Computed values

rMS-RPBEl gives Al6As5N in P31m an electron effective mass of 0.16 m₀.

GGA-PBEsol gives PtB in P-3m1 a stiffness matrix element C33 of 459.9 GPa, a stiffness matrix element C44 of 84.96 GPa, a VRH Poisson's ratio of 0.349, a polycrystalline longitudinal sound velocity of 4.691 km s⁻¹, a transverse elastic wave velocity in the polycrystal of 2.259 km s⁻¹ and a Debye temperature (elastic) of 335.8 K.

Measurements on LuH2O2Cl (P21/m) find a volume of 11.46 Å³/atom (140 K, diffraction). r²SCAN predicts that LuH2O2Cl in P21/m has an average volume per atom of 11.5 Å^3/atom.

GGA-PBEsol predicts that La4Pd2Zn2BC in I4/mmm has an average volume per atom of 22.4 Å^3/atom.

HSE06 predicts that TaSn3S5TeSe2 in Pm has a calculated energy gap of 0.00 eV.

GGA-PBEsol predicts that hexagonal perovskite Ba5Ta4O15 ((0001) biaxial strain, ε = +3%) has a softest optical mode frequency at q = 0 (negative if unstable) of 45.89 1/cm, a direction-averaged optical dielectric constant of 4.816, a n∞ (orientational average) of 2.195 and a refractive index difference ne − no of -0.145.

SOGGA gives NbTa2Mo3 in Cmm2 a formation enthalpy of -0.04 eV atom⁻¹.

GGA-PBEsol gives MgHf2Ir in Fm-3m an incompressibility of 147 GPa.

HSE06 predicts that LiPd2Cu9 in P-3m1 has a polycrystalline longitudinal sound velocity of 4.439 km s⁻¹, a transverse elastic wave velocity in the polycrystal of 2.151 km s⁻¹ and a Debye temperature (elastic) of 308.7 K.

r²SCAN+rVV10 gives NiPdSi4 in P4/mmm an average volume per atom of 14.4 Å^3/atom.

LDA gives AgCuO2 in C2/m (remark: doubtful: it includes the strain energy of another functional's geometry) a formation enthalpy of -0.50 eV atom⁻¹.

LDA predicts that CrNi4 in I4/m has a formation enthalpy of -0.04 eV atom⁻¹.